trigonal AlBN2 (P3m1, No. 156) / HSE03 / computed band gap 5.27 eV
AuSbV2O7 (C2) / PBEsol / formation energy -1.78 eV/atom
Cs2NaBiI6 (Fm-3m) / HSE06@PBE / computed smallest direct gap 3.244 eV
tetragonal Ca5Ge3H (I4/mcm, No. 140), +6.75% shear strain between [100] and [001] / PBE / mean distance to the nearest neighbour 2.562 Å / shortest distance from Ge to its first shell of neighbours 2.581 Å / longest distance from Ge to its first shell of neighbours 3.942 Å
rhombohedral FeMgO2 (R-3m, No. 166), -0.8% biaxial strain in the (0001) plane / PBEsol / magnetic moment 1.00 μB/atom
tetragonal AlGa3N2As2 (P-4m2, No. 115) / SevenNet-l3i5 (machine-learned potential) (remark: doubtful: it relaxed to a cell whose proportions differ from the given one's by over 8%) / shear modulus (Hill average) 33.18 GPa / Young's modulus (Hill average) 88.51 GPa / elastic constant C11 131.3 GPa / elastic constant C12 51.29 GPa / elastic constant C13 78.36 GPa / elastic constant C33 123.3 GPa
orthorhombic GaB3N2P2 (Amm2, No. 38), at 3 GPa / PBEsol / lattice constant a 3.050 Å / lattice constant b 6.071 Å / lattice constant c 8.779 Å / density 3.925 g/cm³ / mean distance to the nearest neighbour 1.762 Å / shortest distance from N to its first shell of neighbours 1.617 Å
orthorhombic V2ZrHfO8 (C222, No. 21) / PBEsol / magnetic moment 0.17 μB/atom
orthorhombic GaB3N2As2 (Pmm2, No. 25), at 6 GPa / PBE0@PBE / computed smallest direct gap 2.318 eV
tetragonal TiZrCa2O6 (I4/m, No. 87) / r2SCAN (remark: doubtful) / hole mass (harmonic mean over directions) 0.758 m_e
monoclinic Ni2IrCoSi4 (Pm, No. 6) / GFN1-xTB (tight binding) (remark: doubtful: it relaxed to a cell whose proportions differ from the given one's by over 8%) / bulk modulus 124 GPa
PtS (P42/mmc), -3% biaxial strain in the (100) plane / MACE-MPA-0 (machine-learned potential) (remark: without LO-TO splitting) / highest zone-center phonon 439 cm-1
orthorhombic NbV2TaSi4 (Pmmm, No. 47), at 8 GPa / PBEsol / density of states within about 0.2 eV of the Fermi level 0.616 states/eV per atom
trigonal SnGe5Si2 (P3m1, No. 156) / PBE / lattice constant a 4.083 Å / lattice constant c 13.47 Å / density 4.595 g/cm³ / mean distance to the nearest neighbour 2.470 Å
rhombohedral Al2YLuO6 (R32, No. 155), +2% biaxial strain in the (0001) plane / PBE / computed band gap 4.82 eV
monoclinic Al2InBN4 (Cm, No. 8) / PBEsol / volume 10.3 Å³/atom
rhombohedral GeBi2Te4 (R3m, No. 160) / rev-vdW-DF2 / volume 32.6 Å³/atom [experiment: GeBi2Te4 (R-3m): volume = 29.61 Å³/atom (diffraction)]
BiSbTe3, 2D slab, +1.6% biaxial strain in its plane / PET-OMAD-S (machine-learned potential) / energy relative to the unstrained cell 2.854 meV/atom / mean in-plane stress, positive in tension 0.881 N/m
P2Se5 (Fdd2) / HSE06 / computed smallest direct gap 1.292 eV
monoclinic Ti2SiGe (C2/m, No. 12), -2.4% biaxial strain in the (010) plane / PBEsol / density of states within about 0.2 eV of the Fermi level 0.489 states/eV per atom / energy relative to the unstrained cell 11.92 meV/atom / mean in-plane stress, positive in tension -5.308 GPa
orthorhombic Ni3Pd2PtFe2 (Pmm2, No. 25) / PET-OMat-S (machine-learned potential) (remark: without LO-TO splitting) / highest zone-center phonon 244 cm-1
hexagonal ZnHgTe2 (P63mc, No. 186) / AM05 / volume 32.0 Å³/atom
rhombohedral Al2AsSb (R3m, No. 160), -0.75% biaxial strain in the (0001) plane / PBE (remark: without LO-TO splitting) / highest zone-center phonon 349 cm-1
AlP2N3 (P-6m2) / PBE+D3 (remark: doubtful: it includes the strain energy of another functional's geometry) / formation energy 0.12 eV/atom